Simulation summary

Calculations on a La_Sr center (9-fold site) in Mg1 Sr5 Zn2 (Fmmm) (on 1 of 20 sublattice sites) with PBEsol yield a density of states within about 0.4 eV of the Fermi energy of 1.131 states/eV per atom.
With OFR2, we obtain for a neutral Va_C center (site 7 of 7) in C7 Hf3 Nb3 Ta1 (Cm) (pure-element reservoirs, 42-atom supercell) (remark: doubtful: it includes the strain energy of another functional's geometry) an E_f of 0.21 eV.
Calculations on ordered CuS₀.₅Te₀.₅(110) surface (I-42d) (film 5.8 angstroms in thickness) with PBEsol yield a work function of 5.37 eV.
Calculations on Cu2 In1 Pd1 (P4/mmm) with GAM yield a density of states within about 0.4 eV of the Fermi energy of 0.372 states/eV per atom.
Calculations on a Hg_Cd center (4-fold site) in Cd2 O1 S1 (Pnma) (on 1 of 16 sublattice sites) with MACE-MPA-0 (machine-learned potential) (remark: doubtful: it relaxed to a cell whose proportions differ from the given one's by over 8%) yield a ΔE_sub of 1.37 eV.
With HISS, we obtain for a sheet of MnPt3O8 an electron affinity of 5.86 eV.
With N12-SX, we obtain for N2 O1 Ti2(010) surface (Cmc2₁) (film 9.0 angstroms in thickness) a theoretical electronic band gap of 3.26 eV.
With PBEsol, we obtain for P substituting for N (site 1 of 4) in Y3Sc5N8 (C2/m) (1 in 16) a ΔE_sub of 2.84 eV.
With mBEEF, we obtain for Au1 H2 Li1(11-20) surface (R-3m) (film 11.0 angstroms in thickness) an electron affinity of 3.84 eV.
Calculations on a (010) slab of tellurium (Te) (P2₁2₁2₁) (film 17.0 angstroms in thickness) with PBEsol (remark: doubtful) yield a theoretical smallest valence-to-conduction band gap at the same k-point of 0.593 eV. As measured, bulk Te (P3221) has a band gap of 0.33 eV.
With r²SCAN+D3(BJ), we obtain for a Bi_Se center (site 3 of 3) in Hf2 S1 Se5 Sn1 (Cm) (on 1 of 30 sublattice sites) an average bond length at the dopant site (3 nearest neighbors) of 2.783 Å and a relative change in volume per atom of 3.016 %.
With r2SCAN, we obtain for RuPdZnGa (F-43m) a lattice parameter a of 6.020 Å.
With HSE06, we obtain for Pd2 V1 (Immm) a density of states within about 0.2 eV of the Fermi energy of 0.629 states/eV per atom and an average electron speed at the Fermi level of 5.389 10⁵ m/s.
With HSE06, we obtain for Au1 La1 S2 (Pc) a lattice parameter a of 4.476 Å, a unit-cell parameter b of 9.286 Å and a unit-cell parameter c of 7.144 Å.
With optB88-vdW, we obtain for a Lu_La center (next to 4 Ag and 8 Si) in Ag1 La2 Si3 (Fmmm) (on 1 of 8 sublattice sites) (remark: doubtful: it includes the strain energy of another functional's geometry) a ΔE_sub of 0.91 eV.
With HSE06, we obtain for ordered Cd₀.₂₅Zn₀.₇₅O(100) surface (I-42m) (film 7.0 angstroms in thickness) a theoretical smallest valence-to-conduction band gap at the same k-point of 1.642 eV. As measured, Cd0.25Zn0.75O (alloy, P63mc) has a band gap of 2.46 eV (film, near-band-edge luminescence).
With r²SCAN+SOC, we obtain for the (100) surface of SrAu5Zn (I-4m2) (3.6 Å film) (remark: doubtful: it includes the strain energy of another functional's geometry) a specific surface energy of 1.02 J m-2.
Calculations on Cd6 S1 Se5 (Cmmm) with HSE06 (remark: doubtful: the average over energy may be far from the value at the Fermi level itself, and can even change the other way) yield a density of states within about 0.4 eV of the Fermi energy of 0.093 states/eV per atom.
Calculations on As1 Be1 Li1(11-20) surface (P6₃mc) (film 7.7 angstroms in thickness) with HSE06 yield a theoretical smallest valence-to-conduction band gap at the same k-point of 1.758 eV.
With LDA, we obtain for antimony phosphide (SbP) (R3m) a theoretical occupied-unoccupied gap of 0.000 eV.
With PBEsol, we obtain for a Ge_P center in As4 Ca3 P2 Sr3 (P-62m) (on 1 of 6 sublattice sites) (remark: doubtful) a total spin moment ms of the cell of 0.247 Bohr magnetons and a maximum local spin moment of 0.040 Bohr magnetons.
With SevenNet-l3i5 (machine-learned potential), we obtain for the (100) surface of CeRu2P2 (I4/mmm) (4.0 Å film) a specific surface energy of 1.20 J m-2.
Calculations on Li1 Na1 O2 Zn1(100) surface (C2/m) (film 15.8 angstroms in thickness) with r2SCAN yield a theoretical smallest valence-to-conduction band gap at the same k-point of 2.294 eV.
Calculations on a Co_Cu center in L10 AuCu (P4/mmm) (on 1 of 16 sublattice sites) with PBEsol (remark: doubtful) yield a ΔE_sub of 0.96 eV.